Relaxed structures from a DFT study of Ba on Mo's site in MoS2 (R3m)

They can include metastable forms and reference structures, such as a clean host or a free molecule. Learned potentials proposed many of the starting structures, and made any amorphous part.

A periodic cell (BaMo15S32, charge -2), relaxed in r2SCAN+rVV10:
48
Lattice="6.3508 -3.6667 -6.1949 0 7.3333 -6.1949 6.3508 3.6667 6.1949" pbc="T T T"
Ba 6.355 3.656 -12.362
S 6.354 -1.445 -7.823
S 4.751 1.008 -7.772
S 7.956 1.009 -7.773
S 3.245 3.612 -7.775
S 9.463 3.612 -7.776
S 6.353 3.664 -7.794
S 1.919 6.231 -7.84
S 10.791 6.232 -7.841
S 4.852 6.393 -7.776
S 7.856 6.393 -7.777
Mo 4.763 -0.75 -6.193
Mo 7.947 -0.749 -6.193
Mo 3.193 1.842 -6.2
Mo 9.516 1.843 -6.2
Mo 6.355 1.885 -6.201
Mo 1.721 4.498 -6.205
Mo 10.988 4.498 -6.206
Mo 4.815 4.562 -6.208
Mo 7.895 4.562 -6.208
Mo 3.327 7.256 -6.198
Mo 6.355 7.323 -6.205
Mo 9.384 7.256 -6.201
S 4.75 1.02 -4.617
S 7.959 1.021 -4.618
S 3.252 3.614 -4.627
S 9.457 3.614 -4.628
S 6.355 3.672 -4.625
S 4.863 6.387 -4.63
S 7.847 6.387 -4.63
S 6.355 -1.42 -4.541
S 1.95 6.219 -4.54
S 10.76 6.218 -4.542
S 6.353 1.848 -1.553
S 4.774 4.579 -1.551
S 7.932 4.58 -1.551
S 3.148 1.819 -1.519
S 9.559 1.82 -1.52
S 6.354 7.362 -1.529
Mo 4.757 2.743 0.003
Mo 7.951 2.744 0.002
Mo 6.354 5.512 0.002
S 3.142 1.81 1.512
S 9.564 1.81 1.511
S 6.353 7.375 1.506
S 6.354 1.841 1.555
S 4.773 4.582 1.557
S 7.935 4.582 1.557

A periodic cell (BaMo15S32, charge -2, atomic moments summing to 1.6 μB), relaxed in r2SCAN+rVV10 with forces of up to 0.10 eV/Å left:
48
Lattice="6.3508 -3.6667 -6.1949 0 7.3333 -6.1949 6.3508 3.6667 6.1949" pbc="T T T"
Ba 6.357 3.597 -11.543
S 6.354 3.655 -7.908
S 6.354 -1.774 -7.597
S 1.671 6.375 -7.625
S 11.038 6.376 -7.625
Mo 6.354 1.866 -6.303
Mo 4.812 4.562 -6.307
Mo 7.898 4.563 -6.307
Mo 4.752 -0.79 -6.169
Mo 7.956 -0.79 -6.17
Mo 1.752 4.515 -6.191
Mo 10.958 4.515 -6.192
Mo 3.33 7.29 -6.165
Mo 9.38 7.291 -6.164
S 4.749 1.052 -4.694
S 7.96 1.053 -4.695
S 3.308 3.577 -4.696
S 9.401 3.577 -4.696
S 6.355 3.662 -4.742
S 4.923 6.367 -4.701
S 7.787 6.368 -4.701
S 6.354 -1.197 -4.384
S 2.228 6.082 -4.365
S 10.484 6.084 -4.367
S 4.768 -0.907 -1.639
S 7.941 -0.907 -1.639
S 6.353 1.866 -1.619
S 1.595 4.572 -1.633
S 4.792 4.589 -1.619
S 7.915 4.59 -1.619
S 11.112 4.571 -1.632
S 3.159 7.324 -1.649
S 9.548 7.323 -1.648
S 3.137 1.812 -1.526
S 9.57 1.812 -1.527
S 6.354 7.425 -1.527
Mo 6.355 -0.012 -0.109
Mo 3.168 5.505 -0.1
Mo 9.542 5.504 -0.099
Mo 4.763 2.76 -0.044
Mo 7.945 2.761 -0.044
Mo 6.354 5.534 -0.048
S 3.19 1.841 1.533
S 6.354 1.828 1.483
S 9.517 1.842 1.533
S 4.766 4.606 1.489
S 7.942 4.606 1.489
S 6.354 7.406 1.509

A periodic cell (BaMo15S32, atomic moments summing to 1.7 μB), relaxed in r2SCAN+rVV10:
48
Lattice="6.3508 -3.6667 -6.1949 0 7.3333 -6.1949 6.3508 3.6667 6.1949" pbc="T T T"
Ba 6.353 3.658 -11.274
S 6.352 3.667 -7.907
S 1.613 6.401 -7.558
S 11.091 6.402 -7.558
S 6.352 -1.78 -7.544
Mo 6.353 1.875 -6.315
Mo 4.803 4.57 -6.315
Mo 7.903 4.57 -6.315
Mo 4.763 -0.762 -6.174
Mo 7.943 -0.763 -6.175
Mo 1.712 4.501 -6.175
Mo 10.993 4.5 -6.176
Mo 3.31 7.254 -6.185
Mo 9.395 7.253 -6.185
S 6.353 3.67 -4.755
S 4.728 1.085 -4.712
S 7.978 1.084 -4.714
S 3.3 3.561 -4.71
S 9.405 3.56 -4.71
S 4.925 6.374 -4.708
S 7.78 6.374 -4.706
S 6.352 -1.074 -4.369
S 2.254 6.039 -4.375
S 10.451 6.039 -4.377
S 4.763 -0.904 -1.652
S 7.942 -0.905 -1.653
S 6.352 1.866 -1.648
S 1.595 4.583 -1.65
S 4.794 4.566 -1.642
S 7.91 4.566 -1.641
S 11.109 4.583 -1.649
S 3.185 7.336 -1.649
S 9.518 7.336 -1.649
S 3.109 1.798 -1.534
S 9.595 1.798 -1.533
S 6.352 7.403 -1.535
Mo 6.353 0.009 -0.126
Mo 4.759 2.744 -0.063
Mo 7.947 2.744 -0.062
Mo 3.184 5.499 -0.121
Mo 6.353 5.508 -0.063
Mo 9.522 5.499 -0.12
S 3.17 1.824 1.527
S 6.352 1.829 1.47
S 9.535 1.824 1.527
S 4.765 4.582 1.474
S 7.94 4.582 1.475
S 6.352 7.342 1.532

A periodic cell (BaMo15S32, charge +2), relaxed in r2SCAN+rVV10:
48
Lattice="6.3508 -3.6667 -6.1949 0 7.3333 -6.1949 6.3508 3.6667 6.1949" pbc="T T T"
Ba 6.356 3.656 -11.085
S 6.352 3.669 -7.863
S 6.352 -1.82 -7.525
S 1.596 6.415 -7.522
S 11.108 6.415 -7.524
Mo 6.352 1.867 -6.296
Mo 4.804 4.574 -6.285
Mo 7.902 4.574 -6.286
Mo 4.764 -0.774 -6.175
Mo 7.942 -0.775 -6.174
Mo 1.712 4.513 -6.156
Mo 10.992 4.512 -6.159
Mo 3.315 7.249 -6.179
Mo 9.388 7.248 -6.183
S 4.726 1.071 -4.703
S 7.979 1.07 -4.704
S 3.294 3.555 -4.697
S 9.411 3.554 -4.699
S 6.353 3.664 -4.726
S 4.926 6.384 -4.677
S 7.778 6.385 -4.677
S 6.352 -1.047 -4.361
S 2.293 6.022 -4.343
S 10.409 6.021 -4.349
S 4.769 -0.905 -1.639
S 7.932 -0.907 -1.642
S 6.351 1.871 -1.648
S 1.597 4.582 -1.634
S 4.796 4.566 -1.639
S 7.906 4.567 -1.638
S 11.105 4.583 -1.633
S 3.182 7.342 -1.623
S 9.52 7.343 -1.62
S 3.105 1.789 -1.531
S 9.597 1.79 -1.532
S 6.352 7.416 -1.521
Mo 6.353 0.025 -0.114
Mo 4.758 2.745 -0.06
Mo 7.947 2.745 -0.059
Mo 3.198 5.49 -0.105
Mo 6.352 5.514 -0.058
Mo 9.506 5.49 -0.104
S 3.164 1.818 1.54
S 6.352 1.841 1.48
S 9.542 1.816 1.539
S 4.774 4.576 1.488
S 7.929 4.576 1.489
S 6.351 7.35 1.557

A periodic cell (BaMo15S32, charge -1, atomic moments summing to 0.8 μB), relaxed in r2SCAN+rVV10 with forces of up to 0.10 eV/Å left:
48
Lattice="6.3508 -3.6667 -6.1949 0 7.3333 -6.1949 6.3508 3.6667 6.1949" pbc="T T T"
Ba 6.353 3.592 -11.389
S 6.353 3.656 -7.916
S 1.645 6.382 -7.578
S 11.06 6.382 -7.579
S 6.352 -1.79 -7.536
Mo 6.353 1.867 -6.309
Mo 4.807 4.565 -6.319
Mo 7.899 4.565 -6.319
Mo 4.757 -0.783 -6.165
Mo 7.949 -0.784 -6.166
Mo 1.746 4.508 -6.189
Mo 10.96 4.507 -6.189
Mo 3.326 7.281 -6.168
Mo 9.379 7.281 -6.167
S 6.353 3.666 -4.755
S 4.738 1.068 -4.701
S 7.967 1.068 -4.702
S 3.312 3.568 -4.703
S 9.393 3.567 -4.702
S 4.935 6.368 -4.713
S 7.77 6.368 -4.712
S 6.352 -1.158 -4.385
S 2.265 6.064 -4.378
S 10.442 6.065 -4.381
S 3.166 7.324 -1.656
S 9.537 7.324 -1.655
S 4.759 -0.902 -1.648
S 7.946 -0.903 -1.649
S 6.352 1.871 -1.634
S 1.594 4.57 -1.639
S 4.792 4.585 -1.629
S 7.912 4.585 -1.628
S 11.109 4.57 -1.639
S 3.125 1.805 -1.53
S 9.579 1.804 -1.529
S 6.352 7.423 -1.53
Mo 6.354 -0.006 -0.126
Mo 4.758 2.757 -0.053
Mo 7.947 2.757 -0.053
Mo 3.171 5.503 -0.11
Mo 6.353 5.529 -0.055
Mo 9.535 5.503 -0.109
S 3.195 1.836 1.537
S 6.352 1.827 1.466
S 9.509 1.836 1.537
S 4.765 4.602 1.48
S 7.939 4.602 1.481
S 6.352 7.393 1.517

A periodic cell (BaMo15S32, charge -1, atomic moments summing to 2.5 μB), relaxed in r2SCAN+rVV10 with forces of up to 0.11 eV/Å left:
48
Lattice="6.3508 -3.6667 -6.1949 0 7.3333 -6.1949 6.3508 3.6667 6.1949" pbc="T T T"
Ba 6.355 3.661 -11.362
S 6.354 3.666 -7.915
S 6.354 -1.797 -7.579
S 1.615 6.407 -7.575
S 11.092 6.407 -7.575
Mo 6.355 1.874 -6.322
Mo 4.807 4.567 -6.317
Mo 7.903 4.568 -6.316
Mo 4.761 -0.769 -6.175
Mo 7.949 -0.769 -6.176
Mo 1.72 4.508 -6.175
Mo 10.989 4.507 -6.176
Mo 3.314 7.264 -6.175
Mo 9.395 7.263 -6.174
S 6.354 3.666 -4.757
S 4.741 1.075 -4.714
S 7.969 1.075 -4.715
S 3.303 3.568 -4.71
S 9.406 3.567 -4.71
S 4.919 6.368 -4.705
S 7.789 6.368 -4.703
S 6.355 -1.093 -4.353
S 10.472 6.048 -4.351
S 2.237 6.048 -4.35
S 1.595 4.575 -1.651
S 4.763 -0.903 -1.648
S 7.946 -0.904 -1.647
S 6.354 1.865 -1.637
S 4.795 4.572 -1.638
S 7.912 4.572 -1.637
S 11.112 4.575 -1.65
S 3.185 7.34 -1.65
S 9.522 7.339 -1.649
S 3.12 1.801 -1.53
S 9.588 1.8 -1.529
S 6.353 7.409 -1.531
Mo 6.355 0.004 -0.118
Mo 4.763 2.749 -0.057
Mo 7.947 2.749 -0.056
Mo 3.182 5.501 -0.12
Mo 6.355 5.513 -0.058
Mo 9.528 5.5 -0.119
S 3.169 1.83 1.526
S 6.354 1.83 1.48
S 9.54 1.83 1.526
S 4.764 4.589 1.477
S 7.944 4.589 1.478
S 6.354 7.356 1.525

A periodic cell (BaMo15S32, charge +1, atomic moments summing to 0.9 μB), relaxed in r2SCAN+rVV10:
48
Lattice="6.3508 -3.6667 -6.1949 0 7.3333 -6.1949 6.3508 3.6667 6.1949" pbc="T T T"
Ba 6.356 3.607 -11.193
S 6.353 3.66 -7.899
S 1.626 6.394 -7.564
S 11.082 6.396 -7.561
S 6.352 -1.836 -7.521
Mo 6.352 1.863 -6.312
Mo 4.808 4.57 -6.315
Mo 7.9 4.57 -6.314
Mo 4.757 -0.785 -6.177
Mo 7.947 -0.785 -6.18
Mo 1.741 4.521 -6.199
Mo 10.965 4.521 -6.199
Mo 3.328 7.272 -6.177
Mo 9.378 7.275 -6.174
S 6.353 3.664 -4.752
S 4.732 1.065 -4.71
S 7.972 1.064 -4.712
S 3.303 3.559 -4.718
S 9.403 3.56 -4.717
S 4.938 6.378 -4.705
S 7.768 6.378 -4.703
S 6.351 -1.105 -4.383
S 2.303 6.032 -4.369
S 10.407 6.035 -4.371
S 4.764 -0.9 -1.656
S 7.943 -0.9 -1.655
S 6.351 1.878 -1.651
S 3.166 7.33 -1.654
S 9.537 7.328 -1.654
S 1.595 4.57 -1.646
S 4.795 4.581 -1.646
S 7.907 4.581 -1.645
S 11.107 4.569 -1.645
S 3.119 1.796 -1.541
S 9.583 1.797 -1.539
S 6.352 7.43 -1.544
Mo 6.354 0.012 -0.132
Mo 4.757 2.759 -0.067
Mo 7.947 2.759 -0.066
Mo 3.188 5.494 -0.117
Mo 6.352 5.529 -0.073
Mo 9.518 5.494 -0.117
S 3.184 1.828 1.534
S 6.351 1.839 1.46
S 9.517 1.831 1.536
S 4.774 4.596 1.475
S 7.929 4.597 1.475
S 6.353 7.399 1.519

A periodic cell (BaMo15S32, charge -4), relaxed in r2SCAN+rVV10 with forces of up to 0.13 eV/Å left:
48
Lattice="6.3508 -3.6667 -6.1949 0 7.3333 -6.1949 6.3508 3.6667 6.1949" pbc="T T T"
Ba 6.346 3.663 -12.031
S 6.344 3.661 -7.851
S 6.344 -1.614 -7.791
S 1.772 6.31 -7.779
S 10.917 6.311 -7.78
Mo 6.345 1.872 -6.26
Mo 4.798 4.558 -6.257
Mo 7.893 4.558 -6.257
Mo 4.74 -0.78 -6.194
Mo 7.95 -0.779 -6.194
Mo 1.696 4.492 -6.198
Mo 10.993 4.492 -6.199
Mo 3.306 7.273 -6.19
Mo 9.385 7.274 -6.19
S 4.745 1.022 -4.667
S 7.944 1.023 -4.667
S 3.256 3.598 -4.668
S 9.434 3.598 -4.668
S 6.345 3.661 -4.687
S 4.862 6.371 -4.667
S 7.828 6.372 -4.666
S 6.345 -1.307 -4.421
S 2.035 6.154 -4.428
S 10.657 6.155 -4.43
S 4.792 -0.933 -1.61
S 7.897 -0.934 -1.61
S 6.344 1.837 -1.591
S 1.582 4.613 -1.618
S 4.767 4.575 -1.596
S 7.92 4.575 -1.596
S 11.106 4.612 -1.617
S 3.136 7.312 -1.617
S 9.551 7.311 -1.616
S 3.132 1.808 -1.529
S 9.555 1.808 -1.529
S 6.343 7.375 -1.537
Mo 6.346 -0.029 -0.057
Mo 3.147 5.507 -0.065
Mo 9.543 5.507 -0.064
Mo 4.751 2.74 -0.03
Mo 7.938 2.741 -0.03
Mo 6.345 5.508 -0.032
S 3.152 1.82 1.505
S 6.345 1.827 1.518
S 9.536 1.821 1.504
S 4.753 4.584 1.51
S 7.937 4.584 1.51
S 6.344 7.354 1.498

A periodic cell (BaMo15S32, charge -3, atomic moments summing to 0.8 μB), relaxed in r2SCAN+rVV10:
48
Lattice="6.3508 -3.6667 -6.1949 0 7.3333 -6.1949 6.3508 3.6667 6.1949" pbc="T T T"
Ba 6.346 3.657 -11.945
S 6.344 3.66 -7.863
S 6.344 -1.619 -7.745
S 1.761 6.312 -7.744
S 10.928 6.312 -7.745
Mo 6.345 1.875 -6.268
Mo 4.8 4.557 -6.268
Mo 7.891 4.558 -6.268
Mo 4.747 -0.769 -6.192
Mo 7.943 -0.769 -6.192
Mo 1.7 4.49 -6.196
Mo 10.989 4.489 -6.196
Mo 3.308 7.263 -6.191
Mo 9.382 7.263 -6.192
S 4.739 1.04 -4.671
S 7.951 1.041 -4.672
S 3.265 3.589 -4.673
S 9.424 3.589 -4.673
S 6.345 3.663 -4.697
S 4.877 6.369 -4.675
S 7.813 6.37 -4.675
S 6.345 -1.275 -4.438
S 2.065 6.138 -4.442
S 10.625 6.138 -4.444
S 4.793 -0.93 -1.617
S 7.895 -0.93 -1.617
S 6.344 1.844 -1.598
S 1.586 4.617 -1.623
S 4.771 4.572 -1.601
S 7.917 4.573 -1.601
S 11.101 4.617 -1.622
S 3.14 7.308 -1.622
S 9.547 7.308 -1.621
S 3.128 1.806 -1.53
S 9.56 1.806 -1.53
S 6.344 7.374 -1.536
Mo 6.345 -0.02 -0.067
Mo 3.153 5.505 -0.07
Mo 9.537 5.505 -0.069
Mo 4.75 2.74 -0.033
Mo 7.939 2.74 -0.034
Mo 6.345 5.505 -0.034
S 3.153 1.819 1.508
S 6.345 1.828 1.51
S 9.535 1.819 1.508
S 4.754 4.581 1.507
S 7.935 4.581 1.508
S 6.344 7.348 1.505

A periodic cell (BaMo15S32, charge +1, atomic moments summing to 0.8 μB), relaxed in r2SCAN+rVV10 with forces of up to 0.17 eV/Å left:
48
Lattice="6.3508 -3.6667 -6.1949 0 7.3333 -6.1949 6.3508 3.6667 6.1949" pbc="T T T"
S 6.364 -1.367 -8.009
S 10.697 6.127 -7.991
S 7.947 1 -7.68
S 4.74 1.096 -7.741
S 9.441 3.586 -7.668
S 7.767 6.32 -7.731
S 6.302 3.678 -7.604
S 3.237 3.657 -7.517
S 4.812 6.347 -7.53
Mo 9.442 7.233 -6.358
Mo 7.905 -0.875 -6.206
Mo 11.019 4.555 -6.166
Mo 3.182 1.794 -6.073
Mo 6.343 1.836 -6.092
Mo 9.516 1.811 -6.1
Mo 7.914 4.55 -6.085
Mo 6.379 7.31 -6.061
Mo 4.794 4.558 -5.953
Mo 1.77 4.49 -5.884
Mo 3.334 7.2 -5.906
S 6.309 -1.937 -4.918
S 11.152 6.446 -4.862
S 1.525 6.434 -4.72
S 4.775 0.798 -4.6
S 7.932 0.872 -4.569
S 8.046 6.423 -4.589
S 6.407 3.614 -4.461
S 9.526 3.641 -4.547
S 3.235 3.527 -4.369
S 4.897 6.422 -4.374
S 9.487 1.834 -1.666
S 7.921 4.682 -1.553
S 6.25 1.757 -1.549
S 4.743 4.575 -1.481
S 3.126 1.625 -1.431
S 6.48 7.466 -1.409
Mo 11.138 2.843 -0.172
Mo 7.854 2.78 -0.139
Mo 4.718 2.71 0.037
Mo 6.339 5.524 0.045
S 9.505 1.828 1.202
S 6.376 1.887 1.542
S 7.885 4.516 1.546
S 3.106 1.838 1.612
S 4.78 4.546 1.609
S 6.294 7.358 1.619
S 9.286 1.976 3.1
Ba 7.009 3.264 4.42

A periodic cell (BaMo15S32, charge +1, atomic moments summing to 0.9 μB), relaxed in r2SCAN+rVV10:
48
Lattice="6.3508 -3.6667 -6.1949 0 7.3333 -6.1949 6.3508 3.6667 6.1949" pbc="T T T"
S 6.349 -1.073 -8.017
S 2.308 6.023 -7.999
S 10.394 6.026 -8.001
S 4.735 1.1 -7.659
S 7.964 1.1 -7.66
S 4.948 6.37 -7.667
S 7.752 6.371 -7.668
S 3.315 3.566 -7.64
S 9.386 3.567 -7.643
S 6.35 3.676 -7.615
Mo 4.763 -0.771 -6.229
Mo 7.938 -0.771 -6.229
Mo 1.746 4.532 -6.175
Mo 10.955 4.531 -6.177
Mo 3.329 7.273 -6.22
Mo 9.374 7.273 -6.222
Mo 3.175 1.838 -6.041
Mo 9.528 1.838 -6.044
Mo 6.351 1.882 -6.046
Mo 4.813 4.575 -6.041
Mo 7.89 4.575 -6.043
Mo 6.351 7.349 -6.037
S 6.351 -1.87 -4.924
S 1.592 6.427 -4.859
S 11.11 6.426 -4.861
S 4.764 0.901 -4.521
S 7.939 0.902 -4.522
S 3.191 3.67 -4.497
S 9.511 3.67 -4.5
S 4.758 6.443 -4.507
S 7.945 6.443 -4.509
S 6.352 3.669 -4.447
S 3.181 1.835 -1.54
S 9.518 1.837 -1.54
S 6.352 7.412 -1.5
S 6.35 1.837 -1.438
S 4.762 4.613 -1.442
S 7.939 4.614 -1.44
Mo 4.749 2.761 0.074
Mo 7.952 2.761 0.073
Mo 6.35 5.541 0.088
S 3.084 1.791 1.502
S 9.616 1.791 1.502
S 6.35 7.462 1.528
S 6.35 1.89 1.666
S 4.798 4.58 1.666
S 7.902 4.58 1.667
Ba 6.353 3.625 4.829

A periodic cell (BaMo31S64, charge +1, atomic moments summing to 0.9 μB), relaxed in r2SCAN+rVV10:
96
Lattice="-12.7017 0 0 -6.3508 -11 0 -6.3508 -3.6667 12.3898" pbc="T T T"
Mo -7.943 -8.11 0.036
Mo -4.76 -8.106 0.033
Mo -10.96 -2.811 0.005
Mo -1.747 -2.811 0.002
Mo -9.378 -0.06 0.042
Mo -3.321 -0.055 0.044
Ba -19.056 -11.044 1.258
S -12.702 -9.157 1.499
S -14.282 -6.399 1.506
S -11.121 -6.398 1.509
S -7.976 -6.27 1.515
S -4.717 -6.269 1.52
S -9.412 -3.771 1.506
S -3.286 -3.779 1.514
S -6.35 -3.667 1.499
S -12.705 -3.59 1.53
S -7.766 -0.951 1.515
S -4.931 -0.953 1.515
S -15.88 -9.17 1.556
S -9.523 -9.171 1.56
S -6.347 -8.416 1.847
S -10.401 -1.302 1.85
S -2.302 -1.308 1.85
S -19.053 -10.996 4.663
S -15.862 -10.987 4.68
S -12.701 -10.989 4.675
S -9.541 -10.988 4.68
S -17.45 -8.239 4.679
S -14.283 -8.242 4.679
S -11.119 -8.243 4.68
S -7.953 -8.239 4.679
S -15.87 -5.499 4.676
S -12.701 -5.5 4.681
S -9.532 -5.499 4.676
S -6.351 -5.498 4.662
S -14.288 -2.762 4.681
S -11.115 -2.762 4.681
S -7.942 -2.745 4.662
S -4.759 -2.746 4.663
Mo -22.23 -12.831 6.224
Mo -19.053 -12.835 6.223
Mo -15.876 -12.83 6.224
Mo -12.702 -12.831 6.22
Mo -17.459 -10.075 6.221
Mo -14.286 -10.078 6.235
Mo -11.119 -10.078 6.235
Mo -7.945 -10.075 6.221
Mo -19.053 -7.328 6.222
Mo -15.874 -7.327 6.235
Mo -12.702 -7.329 6.237
Mo -9.53 -7.327 6.235
Mo -17.466 -4.58 6.22
Mo -14.29 -4.583 6.237
Mo -11.114 -4.583 6.237
Mo -7.938 -4.579 6.22
S -19.053 -10.995 7.764
S -15.879 -10.998 7.782
S -12.702 -11.01 7.786
S -9.525 -10.998 7.782
S -17.468 -8.245 7.781
S -14.291 -8.247 7.788
S -11.113 -8.247 7.788
S -7.935 -8.246 7.781
S -15.888 -5.492 7.786
S -12.701 -5.495 7.789
S -9.515 -5.492 7.787
S -6.351 -5.493 7.776
S -14.29 -2.743 7.783
S -11.113 -2.743 7.783
S -7.935 -2.748 7.775
S -4.767 -2.749 7.776
S -12.7 -7.338 10.719
S -19.05 -12.78 10.776
S -20.599 -10.091 10.774
S -17.502 -10.089 10.779
S -14.29 -10.078 10.77
S -11.108 -10.078 10.767
S -9.55 -7.352 10.755
S -15.851 -7.349 10.758
S -14.277 -4.576 10.761
S -11.119 -4.577 10.764
S -22.283 -12.867 10.88
S -15.824 -12.864 10.88
S -19.053 -7.24 10.869
S -7.962 -4.596 11.048
S -12.7 -12.846 11.09
S -17.435 -4.597 11.051
Mo -15.89 -9.172 12.3
Mo -9.51 -9.173 12.294
Mo -12.697 -9.119 12.314
Mo -14.239 -6.435 12.307
Mo -11.161 -6.44 12.309
Mo -12.7 -3.648 12.291
Mo -20.644 -11.904 12.357
Mo -17.457 -11.904 12.359
Mo -19.052 -9.139 12.355

A periodic cell (BaMo31S64, charge -4), relaxed in r2SCAN+rVV10 with forces of up to 0.11 eV/Å left:
96
Lattice="-12.7017 0 0 -6.3508 -11 0 -6.3508 -3.6667 12.3898" pbc="T T T"
Mo -7.957 -8.095 0.02
Mo -4.746 -8.093 0.021
Mo -10.996 -2.83 0.019
Mo -1.708 -2.833 0.019
Mo -9.39 -0.054 0.02
Mo -3.314 -0.053 0.019
Ba -19.053 -10.993 0.339
S -15.894 -9.171 1.529
S -12.702 -9.164 1.543
S -9.509 -9.171 1.528
S -14.293 -6.409 1.542
S -11.11 -6.408 1.54
S -6.351 -3.661 1.548
S -12.702 -3.641 1.527
S -7.954 -6.306 1.556
S -4.745 -6.304 1.555
S -9.445 -3.724 1.556
S -3.257 -3.727 1.553
S -7.84 -0.949 1.555
S -4.863 -0.948 1.554
S -6.349 -8.654 1.795
S -10.678 -1.161 1.793
S -2.022 -1.162 1.791
S -19.053 -10.993 4.611
S -15.872 -10.994 4.627
S -12.702 -10.993 4.622
S -9.532 -10.993 4.627
S -17.461 -8.238 4.628
S -14.29 -8.245 4.617
S -11.113 -8.245 4.617
S -7.942 -8.239 4.628
S -15.878 -5.494 4.62
S -12.701 -5.494 4.617
S -9.527 -5.495 4.624
S -6.351 -5.494 4.628
S -14.291 -2.749 4.627
S -11.112 -2.749 4.627
S -7.94 -2.744 4.626
S -4.764 -2.744 4.627
Mo -19.053 -12.825 6.178
Mo -12.704 -12.827 6.184
Mo -17.468 -10.079 6.179
Mo -14.289 -10.076 6.179
Mo -11.116 -10.075 6.18
Mo -7.938 -10.078 6.179
Mo -15.874 -7.323 6.18
Mo -12.701 -7.329 6.173
Mo -9.53 -7.327 6.181
Mo -6.352 -7.326 6.182
Mo -14.292 -4.581 6.179
Mo -11.116 -4.578 6.18
Mo -7.941 -4.576 6.185
Mo -4.762 -4.578 6.185
Mo -9.526 -1.829 6.182
Mo -3.178 -1.829 6.181
S -19.053 -10.994 7.734
S -15.878 -10.992 7.739
S -12.702 -10.99 7.736
S -9.526 -10.994 7.738
S -17.462 -8.244 7.738
S -14.286 -8.243 7.733
S -11.118 -8.243 7.733
S -7.94 -8.245 7.739
S -15.874 -5.495 7.739
S -12.703 -5.497 7.732
S -9.532 -5.496 7.737
S -6.351 -5.492 7.747
S -14.289 -2.745 7.738
S -11.117 -2.744 7.739
S -7.938 -2.744 7.747
S -4.766 -2.745 7.746
S -19.052 -12.816 10.825
S -12.699 -12.593 10.807
S -20.631 -10.083 10.826
S -17.474 -10.083 10.825
S -14.293 -10.028 10.797
S -11.107 -10.027 10.797
S -15.837 -7.353 10.797
S -9.566 -7.356 10.798
S -12.703 -7.327 10.776
S -17.264 -4.69 10.808
S -8.136 -4.691 10.81
S -14.244 -4.596 10.798
S -11.161 -4.596 10.799
S -22.261 -12.847 10.886
S -15.843 -12.847 10.885
S -19.052 -7.288 10.885
Mo -20.645 -11.913 12.386
Mo -17.46 -11.913 12.386
Mo -19.053 -9.156 12.386
Mo -15.855 -9.146 12.359
Mo -12.701 -9.116 12.36
Mo -9.548 -9.148 12.36
Mo -14.25 -6.432 12.361
Mo -11.154 -6.433 12.36
Mo -12.703 -3.684 12.361

A periodic cell (BaMo31S64, charge -2, atomic moments summing to 1.6 μB), relaxed in r2SCAN+rVV10:
96
Lattice="-12.7017 0 0 -6.3508 -11 0 -6.3508 -3.6667 12.3898" pbc="T T T"
Mo -7.942 -8.109 0.035
Mo -4.746 -8.117 0.041
Mo -10.956 -2.807 0.014
Mo -1.754 -2.816 0.017
Mo -9.382 -0.033 0.042
Mo -3.327 -0.046 0.041
Ba -19.069 -11.06 0.773
S -15.866 -9.15 1.549
S -12.698 -9.162 1.514
S -9.521 -9.158 1.545
S -14.286 -6.389 1.523
S -11.113 -6.39 1.523
S -7.961 -6.284 1.533
S -4.734 -6.286 1.53
S -3.291 -3.755 1.532
S -9.414 -3.744 1.53
S -6.353 -3.664 1.513
S -12.702 -3.588 1.525
S -4.912 -0.953 1.525
S -7.796 -0.948 1.523
S -6.345 -8.551 1.829
S -10.512 -1.223 1.846
S -2.207 -1.239 1.854
S -19.053 -10.998 4.634
S -6.351 -5.5 4.649
S -15.861 -10.992 4.662
S -12.701 -10.993 4.662
S -9.541 -10.992 4.662
S -17.453 -8.241 4.658
S -14.285 -8.247 4.662
S -11.117 -8.248 4.662
S -7.95 -8.241 4.659
S -15.871 -5.501 4.658
S -12.701 -5.5 4.661
S -9.532 -5.501 4.659
S -14.291 -2.761 4.661
S -11.112 -2.761 4.661
S -7.941 -2.746 4.651
S -4.761 -2.747 4.651
Mo -22.231 -12.832 6.21
Mo -19.053 -12.832 6.204
Mo -15.875 -12.832 6.21
Mo -12.702 -12.833 6.21
Mo -17.463 -10.08 6.203
Mo -14.287 -10.08 6.221
Mo -11.117 -10.08 6.221
Mo -7.94 -10.08 6.204
Mo -19.053 -7.33 6.207
Mo -15.875 -7.329 6.217
Mo -12.701 -7.331 6.218
Mo -9.529 -7.33 6.218
Mo -17.465 -4.582 6.208
Mo -14.29 -4.585 6.219
Mo -11.114 -4.584 6.219
Mo -7.939 -4.581 6.208
S -19.052 -10.997 7.754
S -15.882 -10.999 7.769
S -12.702 -11.007 7.775
S -9.522 -10.999 7.769
S -17.468 -8.25 7.766
S -14.29 -8.247 7.773
S -11.114 -8.247 7.774
S -7.935 -8.25 7.766
S -15.884 -5.495 7.772
S -12.702 -5.498 7.774
S -9.52 -5.496 7.772
S -6.351 -5.496 7.765
S -7.937 -2.751 7.768
S -4.766 -2.751 7.768
S -14.289 -2.744 7.768
S -11.115 -2.744 7.768
S -12.704 -7.336 10.735
S -19.047 -12.791 10.8
S -20.611 -10.072 10.803
S -17.489 -10.074 10.803
S -14.293 -10.061 10.783
S -11.107 -10.068 10.786
S -9.565 -7.354 10.766
S -15.84 -7.349 10.768
S -14.272 -4.578 10.776
S -11.137 -4.583 10.775
S -22.261 -12.841 10.881
S -15.834 -12.847 10.884
S -19.053 -7.244 10.886
S -17.366 -4.629 10.947
S -8.045 -4.635 10.939
S -12.701 -12.746 10.979
Mo -15.868 -9.154 12.327
Mo -9.533 -9.156 12.325
Mo -12.7 -9.119 12.33
Mo -14.242 -6.433 12.322
Mo -11.164 -6.438 12.323
Mo -12.703 -3.668 12.314
Mo -20.638 -11.897 12.371
Mo -17.459 -11.898 12.373
Mo -19.051 -9.131 12.372
